Computed values

Crystal & Space group & measured & Functional & Remark & Result \\
\hline
CaAs$_2$O$_6$ & No. 193 & - & Boltzmann equation in r2SCAN & - & share of the lattice thermal conductivity that is tunnelling between modes at 300 K by the Boltzmann equation in r2SCAN 4.23 %; mean width of the phonons, as a share of their frequency, at 300 K by the Boltzmann equation in r2SCAN 0.85 % \\
BePd2S3 & I-4m2 & - & Boltzmann equation in r2SCAN & - & share of the lattice thermal conductivity that is tunnelling between modes at 300 K by the Boltzmann equation in r2SCAN 0.92 %; mean width of the phonons, as a share of their frequency, at 300 K by the Boltzmann equation in r2SCAN 0.37 %; mean lattice thermal conductivity in r2SCAN at 300 K 25.4 W/(m K) \\
Li$_5$SrMgBi$_2$Sb & No. 160 & - & Boltzmann equation in r2SCAN+rVV10 & relaxed again to a volume 9% larger than its try's & share of the lattice thermal conductivity that is tunnelling between modes at 300 K by the Boltzmann equation in r2SCAN 11.67 %; ratio of the best direction's lattice thermal conductivity to the worst's at 300 K by the Boltzmann equation in r2SCAN 1.56; lattice thermal conductivity in its worst direction at 300 K by the Boltzmann equation in r2SCAN 1.30 W/(m K); mean width of the phonons, as a share of their frequency, at 300 K by the Boltzmann equation in r2SCAN 4.85 %; mean lattice thermal conductivity at 300 K by the Boltzmann equation in r2SCAN 1.79 W/(m K) \\
ordered LiTa$_{0.75}$Nb$_{0.25}$O$_3$ & No. 146 & - & Boltzmann equation in r2SCAN & - & share of the lattice thermal conductivity that is tunnelling between modes at 300 K by the Boltzmann equation in r2SCAN 13.11 %; ratio of the best direction's lattice thermal conductivity to the worst's at 300 K by the Boltzmann equation in r2SCAN 1.21; lattice thermal conductivity in its worst direction at 300 K by the Boltzmann equation in r2SCAN 4.28 W/(m K); mean width of the phonons, as a share of their frequency, at 300 K by the Boltzmann equation in r2SCAN 2.76 %; mean lattice thermal conductivity at 300 K by the Boltzmann equation in r2SCAN 4.59 W/(m K); mean lattice thermal conductivity in r2SCAN at 300 K in grains of 20 nm 2.5 W/(m K) \\
SiTeS & No. 14 & - & Boltzmann equation in r2SCAN+rVV10 & - & share of the lattice thermal conductivity that is tunnelling between modes at 300 K by the Boltzmann equation in r2SCAN 2.98 %; ratio of the best direction's lattice thermal conductivity to the worst's at 300 K by the Boltzmann equation in r2SCAN 4.06; lattice thermal conductivity in its worst direction at 300 K by the Boltzmann equation in r2SCAN 0.79 W/(m K); mean width of the phonons, as a share of their frequency, at 300 K by the Boltzmann equation in r2SCAN 1.34 %; mean lattice thermal conductivity in r2SCAN with dispersion forces at 300 K 1.9 W/(m K) \\
Al$_2$Si$_2$O$_7$ & No. 43 & - & Boltzmann equation in r2SCAN & - & share of the lattice thermal conductivity that is tunnelling between modes at 300 K by the Boltzmann equation in r2SCAN 3.24 %; ratio of the best direction's lattice thermal conductivity to the worst's at 300 K by the Boltzmann equation in r2SCAN 1.43; lattice thermal conductivity in r2SCAN at 300 K in the worst direction 18.3 W/(m K); mean width of the phonons, as a share of their frequency, at 300 K by the Boltzmann equation in r2SCAN 0.82 %; mean lattice thermal conductivity at 300 K by the Boltzmann equation in r2SCAN 21.74 W/(m K) \\
ZnGaPS & R3m & - & Boltzmann equation in r2SCAN & - & share of the lattice thermal conductivity that is tunnelling between modes at 300 K by the Boltzmann equation in r2SCAN 0.32 %; ratio of the best direction's lattice thermal conductivity to the worst's at 300 K by the Boltzmann equation in r2SCAN 1.09; lattice thermal conductivity in its worst direction at 300 K by the Boltzmann equation in r2SCAN 30.32 W/(m K); mean width of the phonons, as a share of their frequency, at 300 K by the Boltzmann equation in r2SCAN 1.22 %; mean lattice thermal conductivity at 300 K by the Boltzmann equation in r2SCAN 31.23 W/(m K); mean lattice thermal conductivity in r2SCAN at 300 K in grains of 20 nm 4.4 W/(m K) \\
orthorhombic perovskite BaZrS$_3$ & - & thermal conductivity = 1.55 W/(m K) (295 K, time-domain thermoreflectance) & Boltzmann equation in r2SCAN+rVV10 & - & share of the lattice thermal conductivity that is tunnelling between modes at 300 K by the Boltzmann equation in r2SCAN 21.99 %; ratio of the best direction's lattice thermal conductivity to the worst's at 300 K by the Boltzmann equation in r2SCAN 1.15; lattice thermal conductivity in its worst direction at 300 K by the Boltzmann equation in r2SCAN 1.84 W/(m K); mean width of the phonons, as a share of their frequency, at 300 K by the Boltzmann equation in r2SCAN 4.42 %; mean lattice thermal conductivity in r2SCAN with dispersion forces at 300 K 1.97 W/(m K) \\
Mg3H4O & Cmcm & - & Boltzmann equation in r2SCAN+rVV10 & - & share of the lattice thermal conductivity that is tunnelling between modes at 300 K by the Boltzmann equation in r2SCAN 2.00 %; ratio of the lattice thermal conductivity in r2SCAN with dispersion forces at 300 K in the best direction to that in the worst 2.1; lattice thermal conductivity in its worst direction at 300 K by the Boltzmann equation in r2SCAN 10.28 W/(m K); mean width of the phonons, as a share of their frequency, in r2SCAN with dispersion forces at 300 K 1.5 %; mean lattice thermal conductivity at 300 K by the Boltzmann equation in r2SCAN 15.85 W/(m K) \\
ordered Mg$_{0.75}$Hg$_{0.25}$Se & No. 215 & - & Boltzmann equation in r2SCAN+rVV10 & - & share of the lattice thermal conductivity that is tunnelling between modes at 300 K by the Boltzmann equation in r2SCAN 3.76 %; ratio of the best direction's lattice thermal conductivity to the worst's at 300 K by the Boltzmann equation in r2SCAN 1.00; lattice thermal conductivity in its worst direction at 300 K by the Boltzmann equation in r2SCAN 3.09 W/(m K); mean width of the phonons, as a share of their frequency, at 300 K by the Boltzmann equation in r2SCAN 1.80 %; mean lattice thermal conductivity at 300 K by the Boltzmann equation in r2SCAN 3.09 W/(m K) \\
CeCuS$_2$ & No. 14 & - & Boltzmann equation in r2SCAN & - & share of the lattice thermal conductivity that is tunnelling between modes at 300 K by the Boltzmann equation in r2SCAN 22.95 %; mean width of the phonons, as a share of their frequency, in r2SCAN at 300 K 6.7 % \\
CaPt$_3$O$_6$ & No. 71 & - & Boltzmann equation in r2SCAN & - & share of the lattice thermal conductivity that is tunnelling between modes at 300 K by the Boltzmann equation in r2SCAN 3.00 %; ratio of the best direction's lattice thermal conductivity to the worst's at 300 K by the Boltzmann equation in r2SCAN 1.31; lattice thermal conductivity in its worst direction at 300 K by the Boltzmann equation in r2SCAN 9.51 W/(m K); mean width of the phonons, as a share of their frequency, at 300 K by the Boltzmann equation in r2SCAN 2.00 %; mean lattice thermal conductivity at 300 K by the Boltzmann equation in r2SCAN 11.01 W/(m K) \\
Ruddlesden–Popper BaLa$_2$In$_2$O$_7$ & - & - & Boltzmann equation in r2SCAN & - & share of the lattice thermal conductivity that is tunnelling between modes at 300 K by the Boltzmann equation in r2SCAN 28.82 %; mean width of the phonons, as a share of their frequency, at 300 K by the Boltzmann equation in r2SCAN 4.38 % \\
Li$_6$C$_3$Cl$_2$ & No. 14 & - & Boltzmann equation in r2SCAN & - & share of the lattice thermal conductivity that is tunnelling between modes at 300 K by the Boltzmann equation in r2SCAN 33.22 %; ratio of the best direction's lattice thermal conductivity to the worst's at 300 K by the Boltzmann equation in r2SCAN 1.18; lattice thermal conductivity in its worst direction at 300 K by the Boltzmann equation in r2SCAN 1.72 W/(m K); mean width of the phonons, as a share of their frequency, at 300 K by the Boltzmann equation in r2SCAN 6.80 %; mean lattice thermal conductivity in r2SCAN at 300 K 1.9 W/(m K) \\
scheelite-type LuVO4 & I41/a & LuVO4 (zircon type, I41/amd): thermal conductivity = 7.96 W/(m K) (along a) & Boltzmann equation in r2SCAN & - & share of the lattice thermal conductivity that is tunnelling between modes at 300 K by the Boltzmann equation in r2SCAN 5.74 %; ratio of the best direction's lattice thermal conductivity to the worst's at 300 K by the Boltzmann equation in r2SCAN 1.24; lattice thermal conductivity in its worst direction at 300 K by the Boltzmann equation in r2SCAN 5.42 W/(m K); mean width of the phonons, as a share of their frequency, at 300 K by the Boltzmann equation in r2SCAN 1.81 %; mean lattice thermal conductivity at 300 K by the Boltzmann equation in r2SCAN 6.29 W/(m K) \\
MgCo$_2$O$_4$ & No. 160 & - & Boltzmann equation in r2SCAN & - & share of the lattice thermal conductivity that is tunnelling between modes at 300 K by the Boltzmann equation in r2SCAN 0.94 %; mean width of the phonons, as a share of their frequency, at 300 K by the Boltzmann equation in r2SCAN 0.57 % \\
β-BeI$_2$ & - & - & Boltzmann equation in r2SCAN+rVV10 & - & share of the lattice thermal conductivity that is tunnelling between modes at 300 K by the Boltzmann equation in r2SCAN 19.39 %; ratio of the best direction's lattice thermal conductivity to the worst's at 300 K by the Boltzmann equation in r2SCAN 1.44; lattice thermal conductivity in its worst direction at 300 K by the Boltzmann equation in r2SCAN 0.64 W/(m K); mean width of the phonons, as a share of their frequency, at 300 K by the Boltzmann equation in r2SCAN 1.48 %; mean lattice thermal conductivity in r2SCAN with dispersion forces at 300 K 0.74 W/(m K) \\
ordered BeSn$_{0.5}$Si$_{0.5}$P$_2$ & No. 82 & - & Boltzmann equation in r2SCAN & - & share of the lattice thermal conductivity that is tunnelling between modes at 300 K by the Boltzmann equation in r2SCAN 0.19 %; ratio of the best direction's lattice thermal conductivity to the worst's at 300 K by the Boltzmann equation in r2SCAN 1.25; lattice thermal conductivity in its worst direction at 300 K by the Boltzmann equation in r2SCAN 36.88 W/(m K); mean width of the phonons, as a share of their frequency, at 300 K by the Boltzmann equation in r2SCAN 0.32 %; mean lattice thermal conductivity in r2SCAN at 300 K 43.1 W/(m K) \\
LaBiO$_4$ & No. 15 & - & Boltzmann equation in r2SCAN & - & share of the lattice thermal conductivity that is tunnelling between modes at 300 K by the Boltzmann equation in r2SCAN 7.08 %; ratio of the best direction's lattice thermal conductivity to the worst's at 300 K by the Boltzmann equation in r2SCAN 1.46; lattice thermal conductivity in r2SCAN at 300 K in the worst direction 3.70 W/(m K); mean width of the phonons, as a share of their frequency, at 300 K by the Boltzmann equation in r2SCAN 2.42 %; mean lattice thermal conductivity at 300 K by the Boltzmann equation in r2SCAN 4.36 W/(m K) \\
alarsite (AlAsO$_4$) & - & - & Boltzmann equation in r2SCAN & - & share of the lattice thermal conductivity that is tunnelling between modes at 300 K by the Boltzmann equation in r2SCAN 9.21 %; ratio of the best direction's lattice thermal conductivity to the worst's at 300 K by the Boltzmann equation in r2SCAN 2.15; lattice thermal conductivity in its worst direction at 300 K by the Boltzmann equation in r2SCAN 3.41 W/(m K); mean width of the phonons, as a share of their frequency, at 300 K by the Boltzmann equation in r2SCAN 1.84 %; mean lattice thermal conductivity in r2SCAN at 300 K 4.7 W/(m K) \\
TlCuHfTe$_3$ & No. 62 & - & Boltzmann equation in r2SCAN+rVV10 & - & share of the lattice thermal conductivity that is tunnelling between modes at 300 K by the Boltzmann equation in r2SCAN 15.32 %; ratio of the best direction's lattice thermal conductivity to the worst's at 300 K by the Boltzmann equation in r2SCAN 3.46; lattice thermal conductivity in its worst direction at 300 K by the Boltzmann equation in r2SCAN 0.35 W/(m K); mean width of the phonons, as a share of their frequency, at 300 K by the Boltzmann equation in r2SCAN 3.63 %; mean lattice thermal conductivity at 300 K by the Boltzmann equation in r2SCAN 0.74 W/(m K) \\
Lu$_2$CrTh$_3$O$_{12}$ & No. 8 & - & Boltzmann equation in r2SCAN & - & share of the lattice thermal conductivity that is tunnelling between modes at 300 K by the Boltzmann equation in r2SCAN 15.80 %; ratio of the lattice thermal conductivity in r2SCAN at 300 K in the best direction to that in the worst 1.1; lattice thermal conductivity in r2SCAN at 300 K in the worst direction 2.40 W/(m K); mean width of the phonons, as a share of their frequency, in r2SCAN at 300 K 2.6 %; mean lattice thermal conductivity at 300 K by the Boltzmann equation in r2SCAN 2.48 W/(m K) \\
Cs$_4$BaSr$_3$Sb$_3$AsO$_{12}$ & No. 143 & - & Boltzmann equation in r2SCAN & - & share of the lattice thermal conductivity that is tunnelling between modes at 300 K by the Boltzmann equation in r2SCAN 18.37 %; ratio of the best direction's lattice thermal conductivity to the worst's at 300 K by the Boltzmann equation in r2SCAN 2.70; lattice thermal conductivity in its worst direction at 300 K by the Boltzmann equation in r2SCAN 0.52 W/(m K); mean width of the phonons, as a share of their frequency, at 300 K by the Boltzmann equation in r2SCAN 3.86 %; mean lattice thermal conductivity in r2SCAN at 300 K 1.11 W/(m K) \\
half-Heusler ZrCoBi & - & thermal conductivity = 9 W/(m K) (polycrystal, 295 K, less the electrons' part) & Boltzmann equation in r2SCAN & - & share of the lattice thermal conductivity that is tunnelling between modes at 300 K by the Boltzmann equation in r2SCAN 0.48 %; ratio of the best direction's lattice thermal conductivity to the worst's at 300 K by the Boltzmann equation in r2SCAN 1.00; lattice thermal conductivity in its worst direction at 300 K by the Boltzmann equation in r2SCAN 17.20 W/(m K); mean width of the phonons, as a share of their frequency, at 300 K by the Boltzmann equation in r2SCAN 0.50 %; mean lattice thermal conductivity at 300 K by the Boltzmann equation in r2SCAN 17.20 W/(m K) \\
antifluorite Mg2Ge & Fm-3m & thermal conductivity = 6.6 W/(m K) (antifluorite, lattice part) & Boltzmann equation in r2SCAN & - & share of the lattice thermal conductivity that is tunnelling between modes at 300 K by the Boltzmann equation in r2SCAN 2.10 %; ratio of the best direction's lattice thermal conductivity to the worst's at 300 K by the Boltzmann equation in r2SCAN 1.00; lattice thermal conductivity in its worst direction at 300 K by the Boltzmann equation in r2SCAN 10.12 W/(m K); mean width of the phonons, as a share of their frequency, at 300 K by the Boltzmann equation in r2SCAN 1.14 %; mean lattice thermal conductivity in r2SCAN at 300 K 10.12 W/(m K) \\
SrNb2O4 & Pbcm & - & Boltzmann equation in r2SCAN & - & share of the lattice thermal conductivity that is tunnelling between modes at 300 K by the Boltzmann equation in r2SCAN 1.51 %; ratio of the best direction's lattice thermal conductivity to the worst's at 300 K by the Boltzmann equation in r2SCAN 3.31; lattice thermal conductivity in its worst direction at 300 K by the Boltzmann equation in r2SCAN 8.73 W/(m K); mean width of the phonons, as a share of their frequency, at 300 K by the Boltzmann equation in r2SCAN 0.48 %; mean lattice thermal conductivity at 300 K by the Boltzmann equation in r2SCAN 20.99 W/(m K); mean lattice thermal conductivity in r2SCAN at 300 K in grains of 50 nm 11.1 W/(m K) \\
ordered Mg$_{0.2}$Cd$_{0.8}$Te & No. 119 & - & Boltzmann equation in r2SCAN+rVV10 & - & share of the lattice thermal conductivity that is tunnelling between modes at 300 K by the Boltzmann equation in r2SCAN 2.66 %; ratio of the best direction's lattice thermal conductivity to the worst's at 300 K by the Boltzmann equation in r2SCAN 1.25; lattice thermal conductivity in its worst direction at 300 K by the Boltzmann equation in r2SCAN 3.02 W/(m K); mean width of the phonons, as a share of their frequency, at 300 K by the Boltzmann equation in r2SCAN 2.18 %; mean lattice thermal conductivity at 300 K by the Boltzmann equation in r2SCAN 3.52 W/(m K) \\
ScSe$_2$ & No. 12 & - & Boltzmann equation in r2SCAN & - & share of the lattice thermal conductivity that is tunnelling between modes at 300 K by the Boltzmann equation in r2SCAN 2.21 %; ratio of the best direction's lattice thermal conductivity to the worst's at 300 K by the Boltzmann equation in r2SCAN 2.73; lattice thermal conductivity in its worst direction at 300 K by the Boltzmann equation in r2SCAN 2.80 W/(m K); mean width of the phonons, as a share of their frequency, in r2SCAN at 300 K 1.5 %; mean lattice thermal conductivity in r2SCAN at 300 K 5.76 W/(m K) \\
Gd$_2$Si$_2$O$_7$ & No. 14 & - & Boltzmann equation in r2SCAN & - & share of the lattice thermal conductivity that is tunnelling between modes at 300 K by the Boltzmann equation in r2SCAN 14.91 %; mean width of the phonons, as a share of their frequency, at 300 K by the Boltzmann equation in r2SCAN 1.85 % \\
Gd3GaO6 & Cmc21 & - & Boltzmann equation in r2SCAN & - & share of the lattice thermal conductivity that is tunnelling between modes at 300 K by the Boltzmann equation in r2SCAN 7.07 %; mean width of the phonons, as a share of their frequency, at 300 K by the Boltzmann equation in r2SCAN 2.02 % \\
Ge$_3$TeSe$_2$ & No. 156 & - & Boltzmann equation in r2SCAN+rVV10 & - & share of the lattice thermal conductivity that is tunnelling between modes at 300 K by the Boltzmann equation in r2SCAN 10.20 %; ratio of the best direction's lattice thermal conductivity to the worst's at 300 K by the Boltzmann equation in r2SCAN 2.07; lattice thermal conductivity in its worst direction at 300 K by the Boltzmann equation in r2SCAN 1.23 W/(m K); mean width of the phonons, as a share of their frequency, at 300 K by the Boltzmann equation in r2SCAN 2.98 %; mean lattice thermal conductivity in r2SCAN with dispersion forces at 300 K 2.11 W/(m K) \\
Cs$_5$SnP$_3$ & No. 12 & - & Boltzmann equation in r2SCAN & - & share of the lattice thermal conductivity that is tunnelling between modes at 300 K by the Boltzmann equation in r2SCAN 29.00 %; ratio of the best direction's lattice thermal conductivity to the worst's at 300 K by the Boltzmann equation in r2SCAN 1.20; lattice thermal conductivity in its worst direction at 300 K by the Boltzmann equation in r2SCAN 0.31 W/(m K); mean width of the phonons, as a share of their frequency, at 300 K by the Boltzmann equation in r2SCAN 4.50 %; mean lattice thermal conductivity in r2SCAN at 300 K 0.34 W/(m K) \\